In experiments on ScRbO2 (P63/mmc) at ambient pressure, the volume is 14.63 Å³/atom (diffraction). SevenNet-0 (machine-learned potential) predicts that ScRbO2 (space group I-42d) (at p = 3 GPa) has an atomic volume of 18.6 Å^3/atom.
HSE06 predicts that In4NP2As (space group Pm) has an atomic volume of 23.3 Å^3/atom.
r2SCAN+SOC gives Nb11Os (space group Immm) (at 12 GPa) an atomic volume of 16.6 Å^3/atom.
LDA gives Ga5P3As2 (space group R3m) an atomic volume of 20.7 Å^3/atom.
Experiment gives ScTe (P63/mmc) at ambient pressure a volume of 24.71 Å³/atom (293 K, diffraction). PBEsol gives scandium monotelluride (space group P6_3/mmc) (at p = 1.5 GPa) an atomic volume of 23.9 Å^3/atom.
optB88-vdW predicts that IrCu2 (space group C2/m) has an atomic volume of 13.0 Å^3/atom.
HISS predicts that Mg4SeTe3 (space group R3m) has an atomic volume of 31.6 Å^3/atom.
PBEsol predicts that AlInMgSe4 (space group I-4) has an atomic volume of 26.7 Å^3/atom.
GAM gives BaAu2PbTe4 (space group I222) (remark: doubtful: it relaxed to a cell whose proportions differ from the given one's by over 8%) an atomic volume of 40.8 Å^3/atom.
PBEsol predicts that Zn4InGaO7 (space group P63/mmc) (+1% uniaxial strain along [1-100]) has an atomic volume of 11.8 Å^3/atom.
MACE-MPA-0 (machine-learned potential) predicts that Ge3Pb11 (space group R3m) has an atomic volume of 37.9 Å^3/atom.
When CaSi2 (P-3m1) at ambient pressure is measured, the volume is 22.25 Å³/atom (diffraction). LDA gives AlB2-type calcium disilicide (space group P6/mmm) (at p = 2.5 GPa) an atomic volume of 18.7 Å^3/atom.
r2SCAN predicts that Al3Fe5 (space group Im-3m) has an atomic volume of 12.5 Å^3/atom.
r2SCAN+rVV10 predicts that CuIrZr4 (space group Cmmm) has an atomic volume of 19.1 Å^3/atom.
HSE06 predicts that gamma′-AlCo3 has an atomic volume of 11.9 Å^3/atom.
GFN1-xTB (tight binding) gives Sn2Ge3Si3 (space group Amm2) an atomic volume of 25.2 Å^3/atom.
rSCAN predicts that V2WB6 (space group R-3m) has an atomic volume of 8.1 Å^3/atom.
PBEsol+D3(BJ) gives Sr2Ba2P2O (space group I4/mmm) an atomic volume of 26.6 Å^3/atom.
PET-OMat-S (machine-learned potential) gives Mn2SnTe4 (space group Cmmm) (remark: not the ground state) an atomic volume of 27.7 Å^3/atom.
r2SCAN gives Al2Pt3PdZr2 (space group P3m1) an atomic volume of 17.1 Å^3/atom.
r2SCAN predicts that SnCu4In (space group F-43m) has an atomic volume of 15.0 Å^3/atom.
AM05 predicts that β1-Cu3Al (space group Fm-3m) has an atomic volume of 12.0 Å^3/atom.
HSE06+D3(BJ) gives SnPtSSe3 (space group P3m1) an atomic volume of 21.5 Å^3/atom.
PET-MAD-S 1.6 (machine-learned potential) gives Zn5Ga (space group P-3m1) an atomic volume of 14.9 Å^3/atom.